DFT results

Crystal  Space group  System  Functional  Remark  Result  experiment
rhombohedral SrReF$_{6}$  R-3m, rhombohedral  -  HSE06 hybrid DFT  -  largest atomic spin magnetic moment 1.793 μ_B  -
orthorhombic FePd$_{3}$  Pmmn, orthorhombic  spins up-up-down-down  DFT-LDA  -  largest atomic spin magnetic moment 3.203 μ_B; ΔE vs. the FM-start solution 87.41 meV per Fe atom  FePd3 (Cu3Au type, Pm-3m): ordered moment 2.73 μB (for Fe, 300 K, neutron diffraction and magnetization)
monoclinic CrGaSe$_{3}$  P2$_{1}$/m, monoclinic  spins alternating (010) planes  TM  -  largest atomic spin magnetic moment 2.951 μ_B  -
orthorhombic CaFeOS  Cmc2$_{1}$, orthorhombic  on the lattice of CaCoOS  HSE06 hybrid DFT  -  largest atomic spin magnetic moment 3.448 μ_B  -
Ag2Cr3TaS8  R-3m  spins parallel  r2SCAN meta-GGA  -  largest atomic spin magnetic moment 2.853 μ_B  -
monoclinic VBr$_{3}$  C2/m, monoclinic  on the lattice of VCl3  HSE06+D3(BJ)  -  largest atomic spin magnetic moment 1.867 μ_B  -
scheelite GdNbO$_{4}$  -  -1.2% biaxial strain in the (001) plane  r2SCAN meta-GGA  -  largest atomic spin magnetic moment 6.749 μ_B  -
monoclinic Fe$_{2}$P$_{2}$O$_{7}$  P2$_{1}$/c, monoclinic  -  r2SCAN meta-GGA  -  largest atomic spin magnetic moment 3.676 μ_B  -
Cr1 Ga2 O8 Te1  Cmmm  under biaxial strain of -2.4% in the (001) plane  LAK  -  largest atomic spin magnetic moment 2.151 μ_B  -
monoclinic NaMn$_{3}$O$_{6}$  C2/m, monoclinic  -  TASK  -  largest atomic spin magnetic moment 3.409 μ_B  -
ilmenite NiTiO3  R-3  at 4 GPa  PBEsol+SOC  -  largest atomic spin magnetic moment 1.492 μ_B; max. abs. orbital moment on a single atom 0.140 μ_B  NiTiO3 (trigonal, R-3) at ambient pressure: ordered moment 2.2 μB (for Ni, 4.2 K)
TaTiVZrS8  P2/m  -  HSE06+D3(BJ)  -  largest atomic spin magnetic moment 1.824 μ_B  -
MnCO3  P2/c  spins parallel  SCAN0  -  largest atomic spin magnetic moment 4.632 μ_B  MnCO3 (calcite, R-3c): ordered moment 5 μB (for Mn)
cubic CoNi$_{3}$Se$_{4}$  P-43m, cubic  -0.5% biaxial strain in the (110) plane  HSE06 hybrid DFT  doubtful  largest atomic spin magnetic moment 2.184 μ_B  -
orthorhombic CrBrI$_{2}$  Amm2, orthorhombic  -  r2SCAN+rVV10  not the ground state  largest atomic spin magnetic moment 3.051 μ_B; ΔE relative to Ama2 -0.800 meV atom⁻¹  -
monoclinic H$_{4}$FeO$_{2}$Br$_{2}$  C2/m, monoclinic  -  M08-SO  -  largest atomic spin magnetic moment 3.702 μ_B  -
trigonal SrMnWO$_{6}$  P312, trigonal  -  LAK  -  largest atomic spin magnetic moment 2.896 μ_B  -
cubic PuAl$_{3}$  Pm-3m, cubic  +3% biaxial strain in the (001) plane  DFT (PBEsol)  doubtful: the result may have an error that comes from the set-up or the analysis  largest atomic spin magnetic moment 4.877 μ_B  -
rhombohedral FrCrS$_{2}$  R-3m, rhombohedral  spins up-up-down-down  HSE06 hybrid DFT  -  largest atomic spin magnetic moment 2.845 μ_B; E − E(FM start) 62.55 meV per Cr atom  -
cubic CuCr$_{4}$AlSe$_{8}$  F-43m, cubic  +2% uniaxial strain along [110]  optB86b-vdW  -  largest atomic spin magnetic moment 2.924 μ_B  -
K3CeAs2S8  P21/c  -  HSE06 hybrid DFT  -  largest atomic spin magnetic moment 0.971 μ_B  -
trigonal MoRuIrO$_{6}$  P-3m1, trigonal  at 6 GPa  HSE06 hybrid DFT  -  largest atomic spin magnetic moment 1.805 μ_B  -
rhombohedral TaMo$_{3}$O$_{8}$  R-3, rhombohedral  on the lattice of TaRu3O8  r2SCAN meta-GGA  doubtful: the result may have an error that comes from the set-up or the analysis  largest atomic spin magnetic moment 1.490 μ_B  -
pyrochlore Lu$_{2}$Mn$_{2}$O$_{7}$  -  at 4 GPa  TASK  -  largest atomic spin magnetic moment 3.151 μ_B  -
monoclinic NaCrHfTe$_{4}$  Cm, monoclinic  -  DFT-LDA  -  largest atomic spin magnetic moment 3.284 μ_B  -
GdI$_{3}$  -  nanosheet  PBEsol+U  -  largest atomic spin magnetic moment 7.046 μ_B  -
tetragonal ErAgTe$_{2}$  P-42$_{1}$m, tetragonal  at 2 GPa  HSE06 hybrid DFT  -  largest atomic spin magnetic moment 3.000 μ_B  -
tetragonal BiFeO$_{3}$  P4mm, tetragonal  -  rev-vdW-DF2  -  largest atomic spin magnetic moment 3.658 μ_B  BiFeO3 (R3c): ordered moment 3.8 μB (for Fe, approximate)
rhombohedral MgV$_{2}$O$_{4}$  R3m, rhombohedral  -  HSE06 hybrid DFT  not the ground state  largest atomic spin magnetic moment 1.909 μ_B  MgV2O4 (tetragonally distorted spinel, I-4m2): ordered moment 0.47 μB (for V, neutron diffraction)
MgVI4  P2/m  -  HSE06+D3(BJ)  -  largest atomic spin magnetic moment 2.680 μ_B  -
CuCrO2  P63/mmc  spins up-down-up-down  r2SCAN meta-GGA  -  largest atomic spin magnetic moment 2.749 μ_B; E − E(FM start) -0.595 meV per Cr atom  CuCrO2 (R-3m): ordered moment 2.8 μB (single crystal, for Cr, 5 K, neutron diffraction)
triclinic CuS$_{2}$O$_{7}$  P-1, triclinic  -  DFT (PBEsol)  -  largest atomic spin magnetic moment 0.659 μ_B  -